DFT results

| formula | symmetry | system | method | remark | result | experiment |
|---|---|---|---|---|---|---|
| Ba3CaH8 | Pm-3m | - | GGA-PBE | - | density 3.336 g/cm³; mean distance to the nearest neighbour 2.552 Å; lattice constant a 6.118 Å; mean distance from the H site to its 10 nearest neighbours 2.896 Å | - |
| Ca4Al2TaNbO12 | I4/mmm | - | GGA-PBE | - | density 4.773 g/cm³; mean distance to the nearest neighbour 2.052 Å; lattice constant a 5.520 Å; lattice constant c 15.53 Å; mean distance from the Ca site to its 12 nearest neighbours 2.769 Å | - |
| In6BAs7 | R3m | - | GGA-PBE | - | density 5.287 g/cm³; mean distance to the nearest neighbour 2.552 Å; lattice constant a 4.262 Å; lattice constant c 73.32 Å; mean distance from the B site to its 4 nearest neighbours 2.416 Å | - |
| PdNiSn2 | P21/m | - | GGA-PBEsol | - | density 9.432 g/cm³; mean distance to the nearest neighbour 2.569 Å; lattice constant a 5.927 Å; lattice constant b 3.860 Å; lattice constant c 6.195 Å; β of the conventional cell 90.17 ° | - |
| Ga2NAs | Pmn21 | - | r²SCAN | - | density 5.811 g/cm³; mean distance to the nearest neighbour 2.072 Å; lattice constant a 3.591 Å; lattice constant b 7.314 Å; lattice constant c 4.969 Å; mean distance from the N site to its 4 nearest neighbours 2.031 Å | - |
| Sr2NbSnO6 | P4/mmm | - | GGA-PBEsol | - | density 6.050 g/cm³; mean distance to the nearest neighbour 2.184 Å; lattice constant a 5.731 Å; lattice constant c 4.034 Å; mean distance from the Nb site to its 6 nearest neighbours 2.015 Å | - |
| Au2Pt | P63/mmc | - | GGA-PBEsol | - | density 19.67 g/cm³; mean distance to the nearest neighbour 2.675 Å; lattice constant a 4.578 Å; lattice constant c 5.481 Å; mean distance from the Pt site to its 11 nearest neighbours 2.843 Å | - |
| NiSi2 | Fm-3m | +1.5% biaxial strain in the (001) plane | GGA-PBE | - | density 4.690 g/cm³; mean distance to the nearest neighbour 2.365 Å; shortest distance from Si to its first shell of neighbours 2.365 Å; longest distance from Si to its first shell of neighbours 2.365 Å; strain normal to the (001) plane -2.165 % | unstrained NiSi2 (cubic, Fm-3m): density 4.8 g/cm³ (calculated from X-ray lattice constants) |
| RuSn2 | P42/mnm | - | GGA-PBEsol | - | density 8.013 g/cm³; mean distance to the nearest neighbour 2.587 Å; lattice constant a 6.550 Å; lattice constant c 3.271 Å; mean distance from the Sn site to its 6 nearest neighbours 3.007 Å | - |
| HfZrO4 | C2/m | - | GGA-PBE | - | density 6.391 g/cm³; mean distance to the nearest neighbour 2.076 Å; lattice constant a 11.43 Å; lattice constant b 4.025 Å; lattice constant c 8.051 Å; β of the conventional cell 110.6 ° | - |
| rock salt yttrium monoantimonide | - | - | GGA-PBEsol | - | density 6.106 g/cm³; mean distance to the nearest neighbour 3.060 Å; lattice constant a 6.119 Å; mean distance from the Sb site to its 6 nearest neighbours 3.060 Å | density 5.97 g/cm³ (298 K), a = 6.165 Å (diffraction) |
| Sr2HfRuO6 | P4/mmm | - | GGA-PBEsol | not the ground state | density 7.107 g/cm³; mean distance to the nearest neighbour 2.148 Å; lattice constant a 4.005 Å; lattice constant c 8.023 Å; mean distance from the Ru site to its 6 nearest neighbours 1.990 Å | - |
| PbSiCSn | P3m1 | - | rev-vdW-DF2 | - | density 7.369 g/cm³; mean distance to the nearest neighbour 2.377 Å; lattice constant a 3.316 Å; lattice constant c 17.33 Å; mean distance from the Pb site to its first shell of neighbours 3.069 Å | - |
| Ta2WSi6 | C222 | - | r²SCAN | - | density 9.368 g/cm³; mean distance to the nearest neighbour 2.547 Å; lattice constant a 4.711 Å; lattice constant b 8.246 Å; lattice constant c 6.519 Å; mean distance from the W site to its 10 nearest neighbours 2.668 Å | - |
| AuAl | Pnma | - | GGA-PBEsol | - | density 10.93 g/cm³; mean distance to the nearest neighbour 2.590 Å; lattice constant a 6.173 Å; lattice constant b 3.518 Å; lattice constant c 6.267 Å; mean distance from the Al site to its 8 nearest neighbours 2.717 Å | AuAl (distorted MnP (B31) type, P21/m): density 11 g/cm³ (X-ray density, Guinier X-ray diffraction) |
| Sb3Al4P4As3 | R3m | - | GGA-PBE | - | density 3.979 g/cm³; mean distance to the nearest neighbour 2.482 Å; lattice constant a 3.932 Å; lattice constant c 76.86 Å; mean distance from the Sb site to its 4 nearest neighbours 2.877 Å | - |
| Zr2S3Te | P3m1 | - | PBE+D3(BJ) | - | density 4.750 g/cm³; mean distance to the nearest neighbour 2.607 Å; lattice constant a 3.682 Å; lattice constant c 12.10 Å; mean distance from the Zr site to its 6 nearest neighbours 2.640 Å | - |
| AlB4Sb5 | R3m | - | GGA-PBEsol | - | density 5.691 g/cm³; mean distance to the nearest neighbour 2.303 Å; lattice constant a 3.781 Å; lattice constant c 47.99 Å; mean distance from the Sb site to its first shell of neighbours 2.295 Å | - |
| Li2Mg3As2Te | P4/mmm | - | GGA-PBE | - | density 3.667 g/cm³; mean distance to the nearest neighbour 2.796 Å; lattice constant a 4.009 Å; lattice constant c 10.26 Å; mean distance from the Te site to its 6 nearest neighbours 2.823 Å | - |
| CuAu2TeS3I | Cm | - | GGA-PBE | - | density 5.819 g/cm³; mean distance to the nearest neighbour 2.381 Å; lattice constant a 10.22 Å; lattice constant b 7.468 Å; lattice constant c 6.259 Å; β of the conventional cell 105.1 ° | - |
| CdZrH6 | R-3m | - | GGA-PBEsol | - | density 5.815 g/cm³; lattice constant a 3.353 Å; mean distance from the H site to its first shell of neighbours 2.254 Å | - |
| Ca2ZrTiO6 | P4/mmm | - | GGA-PBEsol | - | density 4.163 g/cm³; mean distance to the nearest neighbour 2.120 Å; lattice constant a 5.606 Å; lattice constant c 4.001 Å; mean distance from the Ca site to its 12 nearest neighbours 2.812 Å | - |
| wurtzite Si0.5Ge0.5 | - | - | GGA-PBEsol | - | density 3.947 g/cm³; mean distance to the nearest neighbour 2.392 Å; lattice constant a 3.899 Å; lattice constant c 6.437 Å; mean distance from the Ge site to its 4 nearest neighbours 2.396 Å | - |
| CdAl | R-3m | - | GGA-PBE | - | density 5.811 g/cm³; mean distance to the nearest neighbour 2.995 Å; lattice constant a 2.995 Å; lattice constant c 15.38 Å; mean distance from the Cd site to its 12 nearest neighbours 3.044 Å | - |